Simulation summary

At the HSE level, F2OTe (P21) shows a calculated direct gap E_g^dir of 5.69 eV.

According to HSE, anhydrite (CaSO4) (Cmcm) has a calculated direct gap E_g^dir of 8.63 eV.

At the HSE level, Bi2PbSe4 (R-3m) shows a calculated direct gap E_g^dir of 0.90 eV. As measured, it has a band gap of 0.32 eV.

At the HSE level, ordered ZnTe0.5Se0.5 (I-42d) shows a calculated direct gap E_g^dir of 2.29 eV and a calculated E_g^SOC of 2.08 eV. In the lab, ZnTe0.5Se0.5 (alloy, F-43m) shows a band gap of 2.12 eV.

According to HSE, Ga10Si2O19 (Cmc21) has a calculated direct gap E_g^dir of 4.16 eV, a calculated E_g^SOC of 4.11 eV, a density ρ of 4.77 g/cm^3 and a ΔE vs. competing phases of 74 meV per atom.

According to HSE, BeHg3Te4 (I-42m) has a calculated direct gap E_g^dir of 0.79 eV and a calculated E_g^SOC of 0.49 eV.

According to HSE, ordered In0.2Ga0.8Sb (R3m) has a calculated direct gap E_g^dir of 0.45 eV and a calculated E_g^SOC of 0.19 eV.

According to HSE, defect chalcopyrite CdGa2Se4 (I-4) has a calculated direct gap E_g^dir of 2.44 eV. As measured, it has a smallest direct gap of 2.41 eV (optical absorption).

According to HSE, ilmenite-type MgGeO3 (R-3) has a calculated direct gap E_g^dir of 6.15 eV, a density ρ of 4.97 g/cm^3 and a ΔE vs. competing phases of 14 meV per atom. Measurements on it find a density of 4.97 g/cm³ (ilmenite). Measurements on MgGeO3 (Pbca) find an optical gap of 5.68 eV (polycrystal, 295 K, diffuse reflectance).

At the HSE level, MgAl(HPO4)(PO4)·2H2O (P21) shows a calculated direct gap E_g^dir of 7.28 eV.

According to HSE, O2TeY2 (I4/mmm) has a calculated direct gap E_g^dir of 3.06 eV and a calculated E_g^SOC of 1.65 eV.

At the HSE level, AgCN3O2 (Pbcm) shows a calculated direct gap E_g^dir of 3.98 eV and a calculated E_g^SOC of 3.94 eV.